compound  space group  system  functional  result  lab value
Na2LiAu3C6  R32, rhombohedral  -  PET-OMat-S+D3(BJ) (machine-learned potential)  enthalpy of formation 0.3 eV/atom  -
BeCd2SeTe2  Imm2, orthorhombic  -  HSE  calculated E_g 1.8 eV  -
Ga3B3As4Sb2  P3m1, trigonal  -  GGA-PBEsol  V/N 20 Å3/atom  -
BaSrCuP2  Cmc21, orthorhombic  (001) plane strained biaxially by -1%  r²SCAN  a 4.099 angstrom; unit-cell edge length b 17.46 angstrom; cell parameter along the c axis 7.539 angstrom; D_calc 4.314 g cm⁻³; average nearest-neighbor distance 2.630 angstrom; minimum first-shell distance around Sr 3.074 angstrom  -
Sc4C  Cmce  -  SevenNet-0 (machine-learned potential)  G_Hill 21.10 GPa; polycrystalline Young's modulus (Hill) 56.93 GPa; Voigt-Reuss-Hill Poisson ratio ν_VRH 0.349; longitudinal sound velocity v_l (polycrystalline) 5.429 km/s; v_t (polycrystal) 2.615 km/s; Debye temperature Θ_D from the average sound velocity 319.0 K  -
AsP  C2/m, monoclinic  at 0.5 gigapascals  GGA-PBEsol  calculated E_g 0.0 eV  AsP (alloy, Cmce) at ambient pressure: band gap = 0.23 eV (FTIR absorption)
In2AlGa2P4As  Cm  -  GGA-PBEsol  hole conductivity effective mass (directional harmonic mean) 0.330 m_e  -
PbZn4SSe4  R3m  -  MACE-MPA-0 (machine-learned potential)  V/N 21 Å3/atom  -
Ga4Al2As3Bi3  P3m1, trigonal  at the lattice parameters of Ga4Al2As3Sb3  GGA-PBEsol  calculated E_g 0.0 eV  -
Rh5Co  P2/m, monoclinic  parallel spins  MS-B86bl  highest spin magnetic moment among all atomic sites 1.905 μ_B  -
BaVO3  Pm-3m, cubic  -3% [111] uniaxial strain  MACE-MPA-0 (machine-learned potential)  strain energy 9.685 meV/atom; σ (uniaxial, tension positive) -8.128 GPa  -
Sc4PdNi3  R-3m, rhombohedral  (0001) plane strained biaxially by -2%  r²SCAN  density of electronic states g(E) within roughly 0.2 eV on either side of the Fermi level 0.647 states/eV per atom; strain energy 8.228 meV/atom; mean in-plane stress σ_∥ (positive = tensile) -3.946 GPa  -